Hf2ZrTaSi4 (hafnium zirconium tantalum silicide) (Pmm2) by DFT (PBEsol) -> volume 16.9 Å³/atom
SnGe2Se3 (C2/m), (010) in-plane biaxial strain of +2.25% by MACE-MPA-0 (machine-learned potential) -> volume 24.9 Å³/atom
PtMoSi (platinum molybdenum silicide) (P-62m), P = 3 GPa by DFT (PBEsol) -> volume 14.3 Å³/atom
rock-salt NbC (Fm-3m), -3% biaxial strain in the (111) plane by DFT (PBE) -> volume 10.8 Å³/atom; vs experimental value: unstrained NbC (Fm-3m): volume = 11.16 Å³/atom (diffraction)